First-principles data

| compound | space group | case | theory | remark | calculated VBM–CBM gap [eV] | experimental value |
|---|---|---|---|---|---|---|
| AgBiCl4 | C2/m | - | optB88-vdW | - | 1.6 | - |
| TiO2-B | - | ε_[010] = -2%, uniaxial | GFN1-xTB (tight binding) | - | 2.1 | TiO2 (TiO2 (B), C2/m): band gap = 3.0 eV (n-type) |
| MoP | P-6m2 | -0.8% biaxial strain in the (0001) plane | LDA | - | 0.0 | unstrained MoP (P-6m2): band gap = 0 eV (a metal, no gap) |
| PbZrO3 | Amm2 | biaxial ε∥ = -1.6%, (001) plane | HSE06@PBE | - | 3.7 | - |
| Ga2AlP3 | I-4m2 | biaxial ε∥ = +0.75%, (001) plane | r2SCAN+D4 | - | 1.8 | - |
| Sr4PtO6 | R-3c | - | HSE06@PBE | - | 4.0 | - |
| zinc-blende CuCl | F-43m | started as R3m | PBEsol | - | 0.6 | band gap = 3.43 eV (zincblende, 4.2 K, direct) |
| cubic K3Sb | - | - | HSEsol | - | 1.5 | band gap = 1.4 eV (cubic, p-type) |
| PbBiO3 | Pm-3m | - | HSE06 | - | 0.0 | - |
| Cs2TlGaF6 | Fm-3m | - | PBEsol | - | 4.6 | - |
| tetragonal ZrO2 | - | - | LDA | - | 3.9 | band gap = 5.8 eV (tetragonal) |
| GaAlN2 | P3m1 | biaxial ε∥ = +3%, (0001) plane | HSE06@PBE | - | 3.7 | - |
| MnTiCl6 | - | sheet | HSEsol | - | 2.4 | - |
| BaPbTi2O6 | P4/mmm | - | r2SCAN | - | 2.2 | - |
| SnGeSSe | R3m | - | GW (G0W0@PBE) | doubtful: the gap is so narrow that the bands may be crossed or inverted | 0.1 | - |
| HgGeO3 | C2/m | - | PBE | - | 0.0 | - |